Compound  Space group  System  Method  Result
Pb2Sc4HfO12  P-1  -  r²SCAN  magnetic moment per atom 0.00 μB/atom
Mo5N6  P6_3/mcm, #193  -  DFT-LDA  atomic volume 10.1 Å³ per atom
Ca3Sc4O9  C2/m  -  r²SCAN  heat of formation -3.60 eV per atom
AlBCaO4  Pnma, #62  -  r2SCAN+U, at the ground state's structure  Ce(III) 5d level depth below EC (est.) 1.27 eV
CoPdSn2Te2  P2_1/c, #14  -  r²SCAN  atomic volume 22.1 Å³ per atom
Ca3O4Y  Pm-3m, #221  -  r²SCAN  atomic volume 13.7 Å³ per atom
FeGa3N3O9Zn8(010) surface  P1, #1  -  RPBE  H adsorption energy (RPBE) -0.58 eV; ΔE_OH* (RPBE) -0.40 eV; difference in adsorption energy (H minus OH) calculated with the RPBE functional -0.18 eV
AgS2  P-1, #2  -  r2SCAN+rVV10  ρ 4.62 g/cc; cohesive energy 3.07 eV per atom
CsGeP3SiSn  C2/m, #12  -  r2SCAN+rVV10  calculated VBM–CBM gap 1.42 eV
Al2InN3  Cmc2_1, #36  -  G0W0 from r2SCAN  calculated direct–fundamental quasiparticle gap difference (G₀W₀, electron–hole interaction neglected) 0.00 eV
As2CsGaLiRb  C2/m, #12  -  HSE06+D3  magnetic moment per atom 0.00 μB/atom
Mg2NiCu2Si  C2/m  -  HSE  atomic volume 13.9 Å³ per atom
Nb3S6Ti(0001) surface  P6_3/mcm, #193  -  r2SCAN+rVV10  surface energy per unit area 1.17 J/m²
Hf4SbTe  P4/nmm, #129  -  r²SCAN  magnetic moment per atom 0.00 μB/atom
Au4C3Ta5  P-3m1, #164  -  r²SCAN  shear modulus μ 75 GPa; Young's modulus (Y) 200 GPa
Cl6Mg4S5  P-1, #2  -  r2SCAN+rVV10  hole self-trapping energy 0.57 eV; separation between the STH level and the top of the valence band 1.32 eV
Ce3N4  I-43d  -  HSE  calculated Eg (direct) 2.56 eV; ρ 7.96 g/cc; decomposition energy (negative if stable) 96 meV per atom
KCu9MgMnSb4S13  C2  -  HSE  calculated Eg (direct) 2.15 eV; ρ 4.34 g/cc
As8P6Pt4Rh3  P2_1/c, #14  pH: 7  a Pourbaix diagram (r2SCAN, with tabulated energies of ions and oxides)  Gibbs free energy relative to the stable Pourbaix phases at 0 V and pH 7 0.52 eV per atom; fraction of non-O, non-H atoms dissolved or released as gas at pH 7 and 0 V 29 %; volume ratio of oxygen-containing solid products to the parent phase at pH 7 and 0 V 0.0
CoCu4Ni3V4  P-1, #2  -  r²SCAN  site magnetic moment (max.) 1.01 μ_B; energy gain of the FM state over the most stable alternative spin configuration -22.6 meV per magnetic atom
As16Ca7Mn16Zn(10-11) surface  P3m1, #156  -  r²SCAN  surface energy per unit area 0.59 J/m²
Cd3(BO3)N  R3m  -  HSE  calculated VBM–CBM gap 1.42 eV
AgBi2CuK4  C2/m, #12  -  HSE  calculated Eg (direct) 1.64 eV; calculated Eg (with SOC) 1.14 eV
BrLi5Te2  Imm2, #44  -  r²SCAN  K0 20 GPa